First-principles data

formula  space group  case  method  result  measured
MgMnO2  P21/m, no. 11  +0.75% shear, axes [100] and [010]  HSEsol  calculated lowest direct band-gap energy E_dir 3.739 eV; max. atomic spin moment ms 4.521 μ_B  -
Cd2GeP2Sb2Sn  C2, no. 5  -  HSE06 hybrid DFT  calculated lowest direct band-gap energy E_dir 0.399 eV  -
selenium(VI) fluoride (SeF6)  Im-3m, no. 229  6 GPa  HSE06+D3  calculated lowest direct band-gap energy E_dir 7.006 eV; C11 146.1 GPa; C12 13.55 GPa; C44 -3.64 GPa  -
C16H24B2P2  P-1, no. 2  2 GPa  GLLB-SC  calculated lowest direct band-gap energy E_dir 5.663 eV  -
C6H12Cl2HgN4Se3  P-1, no. 2  -  HSE06+D3  calculated lowest direct band-gap energy E_dir 3.325 eV  -
MgSe2  Pa-3, no. 205  same cell size and shape as MgTe2  HSE06@PBE  calculated lowest direct band-gap energy E_dir 2.396 eV  -
B2SbAs  Cm  +2% uniaxial strain along [100]  HSE06 hybrid DFT  calculated lowest direct band-gap energy E_dir 1.200 eV; hole conductivity effective mass (directional harmonic mean) 0.280 m0; energy difference ΔE with respect to the unstrained lattice 4.997 meV/atom; uniaxial stress (tension positive) 5.085 GPa  -
TiO2  Fd-3m  -  GLLB-SC  calculated lowest direct band-gap energy E_dir 5.820 eV  TiO2 (anatase, I41/amd): smallest direct gap 3.98 eV (experiment quoted from earlier work)
C7H5F2NO  P21, no. 4  2 GPa  DFT-LDA  calculated lowest direct band-gap energy E_dir 3.595 eV  -
selenium(IV) oxide (SeO2)  Pmc21, no. 26  under biaxial strain of +1.5% in the (100) plane, other dimensions fixed  PBE0  calculated lowest direct band-gap energy E_dir 6.251 eV; median photon energy hν for optical transitions 9.454 eV  -
AuKO8Se2  P-1, no. 2  same cell size and shape as KAuS2O8  GGA-PBEsol  calculated lowest direct band-gap energy E_dir 2.111 eV  -
Pb2SSn4Te5  P3m1, no. 156  uniaxial ε_[11-20] = +3%, ε⊥ = 0  PBE0  calculated lowest direct band-gap energy E_dir 1.169 eV  -
S4TiZr  P2/m, no. 10  -1.5% isotropic strain within the (100) plane  HSE06+D3  calculated lowest direct band-gap energy E_dir 1.076 eV; energy difference ΔE with respect to the unstrained lattice 5.892 meV/atom; average in-plane stress (tensile positive) -2.720 GPa  -
MoO8Ta2  Cmm2, no. 35  +1.6% isotropic strain within the (100) plane  GGA-PBEsol  calculated lowest direct band-gap energy E_dir 1.561 eV  -
AuI4Li3  Amm2, no. 38  -  DSH  calculated lowest direct band-gap energy E_dir 4.043 eV  -
Mg3Nb6O11  P-3m1, no. 164  -  evGW@r2SCAN  calculated lowest direct band-gap energy E_dir 1.942 eV  -
AgF6Rb2Tl  C2/m, no. 12  uniaxial strain ∥ [100]: +2%  M08-SO  calculated lowest direct band-gap energy E_dir 5.905 eV  -
Ba2Br6KNa  R3, no. 146  -  BLYP  calculated lowest direct band-gap energy E_dir 4.848 eV  -
InO3Sn  P-31m, no. 162  -1.6% isotropic strain within the (0001) plane  HSE06 hybrid DFT  calculated lowest direct band-gap energy E_dir 2.631 eV; median photon energy hν for optical transitions 7.903 eV  -
Ag4C4N4STe3  Pm, no. 6  under biaxial strain of +4.5% in the (001) plane, other dimensions fixed  GW (G0W0@HSE06)  calculated lowest direct band-gap energy E_dir 3.325 eV; median photon energy hν for optical transitions 7.190 eV  -
tetraiodosilane (SiI4)  I-43m, no. 217  -  HSE06+D3  calculated lowest direct band-gap energy E_dir 3.380 eV; median photon energy hν for optical transitions 8.263 eV  -
Al3As4Ga2P  Imm2, no. 44  -  r2SCAN+rVV10  calculated lowest direct band-gap energy E_dir 1.642 eV  -
double perovskite strontium aluminum niobate  -  uniaxial strain ∥ [111]: +3.6%  DD-RSH-CAM  calculated lowest direct band-gap energy E_dir 5.765 eV  -
Ba2S3Zn  Pnma, no. 62  +1.6% isotropic strain within the (001) plane  HSE06 hybrid DFT  calculated lowest direct band-gap energy E_dir 2.910 eV; hole conductivity effective mass (directional harmonic mean) 0.783 m0; energy difference ΔE with respect to the unstrained lattice 3.424 meV/atom; average in-plane stress (tensile positive) 1.242 GPa  unstrained Ba2S3Zn (Pnma): band gap 3.18 eV (powder, optical absorption spectrum)